First-principles data

compound & symmetry & theory & volume [Å³/atom] & measured \\
\hline
CsRbGe2Br6 & R3 & DFT (r2SCAN) & 36.5 & - \\
ordered PtIn1.5Al0.5 & Pn-3m & DFT (r2SCAN) & 20.8 & - \\
intermetallic CoBe3 & Pm-3m & DFT (r2SCAN) & 8.3 & - \\
lithium germanide Li3Ge2 & P4/mbm & DFT-PBEsol & 16.4 & - \\
InZrCl4F & C2/m & r2SCAN+rVV10 & 28.6 & - \\
beryllium indium iodide BeIn2I4 & P21 & r2SCAN+rVV10 & 36.1 & - \\
CaOsH8 & P422 & DFT (r2SCAN) & 8.9 & - \\
PtGe & P63/mmc & DFT (r2SCAN) & 17.1 & PtGe (Pnma): volume 16.08 Å³/atom (diffraction) \\
YScCF2 & R-3m & r2SCAN+rVV10 & 13.9 & - \\
rubidium yttrium oxide RbYO2 & R-3m & hybrid DFT (HSE06) & 17.1 & - \\
K2B4O7 & P-1 & r2SCAN+rVV10 & 12.6 & volume 11.92 Å³/atom (diffraction) \\
RbTaO3 & Pm-3m & hybrid DFT (HSE06) & 13.1 & RbTaO3 (C2/m): volume 16.53 Å³/atom (diffraction) \\
cesium scandium palladium telluride CsScPd5Te2 & P4/mmm & r2SCAN+rVV10 & 22.5 & - \\
calcium aluminum boride CaAlB4 & P6/mmm & DFT (r2SCAN) & 10.0 & - \\
copper iridium telluride CuIrTe3 & R3m & DFT-PBE & 25.4 & - \\
intermetallic La2RuIn & P4/mmm & DFT-PBE & 27.0 & - \\
lithium palladium silver antimonide LiPdAgSb & F-43m & DFT (r2SCAN) & 17.1 & - \\
Y2SeI2 & P-3m1 & r2SCAN+rVV10 & 31.3 & - \\
UWB4 & Cmmm & DFT (r2SCAN) & 10.6 & - \\
lithium technetium oxide LiTcO4 & Fd-3m & DFT (r2SCAN) & 13.4 & - \\
LiP4 & C2/m & DFT (r2SCAN) & 19.2 & - \\
hafnium niobium telluride Hf2NbTe2 & I4/mmm & vdW-DF3-opt2 & 23.6 & - \\
strontium gallium arsenide SrGa4As4 & P-3m1 & hybrid DFT (HSE06) & 23.9 & - \\
ordered PbSn0.5Ge0.5S2 & Cm & DFT (r2SCAN) & 25.3 & - \\